Computed values

Formula, Space group, System, Theory, Remark, "Theoretical direct gap E_g,dir [eV]", experiment
MoSeTe, P63mc, "sheet, 1 layer", rSCAN, -, 1.448, -
Al2NP(11-20) surface, P3m1, d_slab = 8.7 Å, hybrid DFT (HSE06), -, 1.958, -
trigonal Te, -, -, DFT (PBE), -, 0.202, "band gap = 0.32 eV (trigonal, quoted from earlier literature)"
MgGeN2, R3m, -, r2SCAN+D3(BJ), -, 0.663, "MgGeN2 (Pna21): band gap = 4.28 eV (film, optical transmittance)"
ThPdSn, F-43m, "(110) surface, 14.2 Å film", hybrid DFT (HSE06), -, 0.374, -
Al2GeSiO7, Cm, -, DFT (PBEsol), -, 3.670, -
ordered In0.2Ga0.4Al0.4Sb(11-20) surface, R3m, d_slab = 4.4 Å, r2SCAN0+D4, -, 2.745, -
delta-GaSe, -, "two-dimensional crystal, 4 ML", HSE06@PBE, -, 1.815, "GaSe (P63mc): band gap = 2.3 eV (film, 3 layers, 77 K, scanning tunnelling spectroscopy)"
Zn2MgO3(11-20) surface, P3m1, d_slab = 4.9 Å, r2SCAN+D3(BJ)-ATM, -, 2.348, "Zn2MgO3 (alloy, P63mc): band gap = 3.99 eV (film, optical transmission)"
stishovite (SiO2), P42/mnm, "(001) surface, 4.0 Å film", DFT (r2SCAN), -, 3.097, "bulk SiO2 (P42/mnm): optical gap = 8.75 eV (single crystal, 290 K, optical absorption threshold)"
ordered Sn0.25Si0.75(11-20) surface, R3m, H-capped slab of thickness 4.0 Å, RPBE, -, 2.151, -
CaF2, Pnma, -, DFT (PBEsol), -, 7.668, CaF2 (Fm-3m): smallest direct gap = 12.1 eV (far-UV reflectance)
Bi2O2Se(101) surface, I4/mmm, d_slab = 11.1 Å, r2SCAN+rVV10, -, 1.873, -
PbSnS2, R-3m, "(10-10) surface, 8.3 Å film", HSE06@PBE, -, 0.915, -
cubic PtK2Br6, -, -, PW91, -, 1.090, -
Hg2SSe, P63mc, "(10-10) surface, 7.5 Å film", hybrid DFT (HSE06), -, 1.115, -
AgLaO2(11-20) surface, R-3m, d_slab = 7.7 Å, HSE06@PBE, -, 4.004, -
Janus SnSSe, P3m1, -, HSE06@PBE, -, 2.138, -
BiSb(11-20) surface, R3m, d_slab = 4.5 Å, PBE0@PBE, "doubtful: the step to a band edge, which was taken from another method's bands, may not hold here", 0.837, -
ordered Ga0.5Al0.5As, -, "(11-20) surface slab, slab thickness ca. 8 Å, Miller indices {110} in the underlying cubic lattice, P substitution at the outermost As positions", HSE06@PBE, -, 2.138, -
rock-salt SrO, Fm-3m, "(001) surface, 7.8 Å film", HSE06@PBE, -, 3.734, "SrO (Fm-3m): smallest direct gap = 5.79 eV (at X, at an unstated temperature, by optical measurements, on a single crystal)"
CaCl2, R-3m, "sheet, 1 layer", rev-vdW-DF2, -, 6.002, "bulk CaCl2 (Pnnm): band gap = 10.5 eV (single crystal, XPS and quantum yield)"
LaNaO2, -, "(110) surface slab, ~8 Å thick, outermost La replaced by Lu", DFT (PBE), -, 2.000, -
Hf2PS2Cl, Pm, "sheet, 1 layer", HSE06@PBE, -, 1.156, -
SnHfO4(010) surface, P2_1/m, d_slab = 6.9 Å, HSE06@PBE, -, 4.488, -
β-NaFeO2-type InLiSe2(010) surface, -, d_slab = 17.1 Å, PBE0@PBE, -, 3.258, "bulk InLiSe2 (orthorhombic, Pna21): band gap = 2.86 eV (direct)"
HfSSe, P21/m, "sheet, 2 layers", PBE+D3(BJ), -, 0.713, -
La2O3(0001) surface, P-3m1, d_slab = 5.9 Å, PBE+D3(BJ), -, 4.115, "La2O3 (C-form, Ia-3): optical gap = 5.6 eV (film, onset of strong absorption, UV absorption edge)"
α-Bi2Se3, -, -, HSE06@PBE, -, 0.521, "optical gap = 0.29 eV (295 K, onset of interband absorption in infrared transmittance)"
B4 ZnO, -, -, HSE06@PBE, -, 2.466, band gap = 3.2 eV (bulk)
Te2As2S, C2/m, -, HSE06@PBE, -, 0.734, -
rocksalt PbSe, Fm-3m, -, HSE06@PBE, -, 0.539, "smallest direct gap = 0.29 eV (rocksalt, 300 K)"